Simulation summary

Crystal	Space group	experimental value	Method	Volume [Å³ per atom]
Ca$_2$ZrTiO$_6$	#123	-	rigid-ion Morse (force field)	12.8
B2 TiPt	#221	volume 16.26 Å³/atom (diffraction)	GGA-PBE	16.1